First-principles data

r2SCAN meta-GGA gives RuBaO2N (Imma) a calculated band-gap energy of 0.0 eV.
HSE06 hybrid DFT predicts that Mg2RhH5 (P4/nmm) has a calculated band-gap energy of 1.3 eV.
HSE06 hybrid DFT predicts that BeLiPO4 (Pc) has a calculated band-gap energy of 8.4 eV.
DD-r2SCANH with spin-orbit coupling predicts that zircon-type LuPO4 (I4_1/amd) has a calculated band-gap energy of 9.9 eV. In experiments on it, the optical gap is 8.6 eV (host exciton creation energy).
r2SCAN+U+rVV10 predicts that Ca2Mn(PO4)2·2H2O (P-1) has a calculated band-gap energy of 4.7 eV.
r2SCAN meta-GGA predicts that TaYbCa2O6 (P2_1/c) has a calculated band-gap energy of 1.0 eV.
HSE06 hybrid DFT predicts that KNa2N (Fm-3m) has a calculated band-gap energy of 1.2 eV.
DFT (PBE) gives GdPtIn (P-62m) a calculated band-gap energy of 0.0 eV.
DFT (PBEsol) gives BiV15 (Fm-3) a calculated band-gap energy of 0.0 eV.
HSE06 hybrid DFT predicts that NaPF6 (P312) has a calculated band-gap energy of 10.1 eV.
HSE06 hybrid DFT gives NiLi2P2 (P2_1/c) a calculated band-gap energy of 0.0 eV.
r2SCAN+U gives AlFe4Co3O12 (R3c) a calculated band-gap energy of 2.1 eV.
r2SCAN meta-GGA gives BaZn2(PO4)2 (P-3) a calculated band-gap energy of 4.8 eV.
HSE06 hybrid DFT gives Cs2GeSi (C2) a calculated band-gap energy of 2.0 eV.
HSE06 hybrid DFT gives PoTe2 (P-3m1) a calculated band-gap energy of 0.7 eV.
r2SCAN meta-GGA gives Pt5Si2 (I4/m) a calculated band-gap energy of 0.0 eV.
GW (G0W0@HSE06) predicts that Rb2K2O3 (C2/m) has a calculated band-gap energy of 4.1 eV.
HSE06 hybrid DFT gives SnNa4Se4 (P-42_1c) a calculated band-gap energy of 2.5 eV. Experiment gives SnNa4Se4 (tetragonal) a band gap of 2.17 eV (single crystal).
r2SCAN+rVV10 gives CoRb2O3 (Cmcm) a calculated band-gap energy of 1.0 eV.
HSE06 hybrid DFT gives double perovskite ZrMgLa2O6 a calculated band-gap energy of 5.9 eV.
DFT (PBE) gives CuGe4P3 (Amm2) a calculated band-gap energy of 0.0 eV.
r2SCAN meta-GGA gives ThGeSi (P-6m2) a calculated band-gap energy of 0.0 eV.
r2SCAN+U gives LiMnO2 (Cm) a calculated band-gap energy of 1.9 eV.
HSE06 hybrid DFT gives La2LiNaO4 (I-4m2) a calculated band-gap energy of 4.5 eV.
DFT (PBE) gives ZrRhBi (F-43m) a calculated band-gap energy of 1.0 eV.
HSE06 hybrid DFT gives GeCF8 (F-43m) a calculated band-gap energy of 8.5 eV.
HSE06 hybrid DFT gives KTaSe3 (C2221) a calculated band-gap energy of 0.0 eV.
DFT (PBE) predicts that SrAu2Al3 (P6/mmm) has a calculated band-gap energy of 0.0 eV.
HSE06 hybrid DFT predicts that ZrTh2O6 (Cm) has a calculated band-gap energy of 5.4 eV.
r2SCAN+rVV10 gives HfFeRu4Ge2 (I41/amd) a calculated band-gap energy of 0.0 eV.
DFT (PBE) predicts that LaPS (Pnma) has a calculated band-gap energy of 0.0 eV.
r2SCAN meta-GGA predicts that Mn5Zr5Si5H3 (Pmmn) has a calculated band-gap energy of 0.0 eV.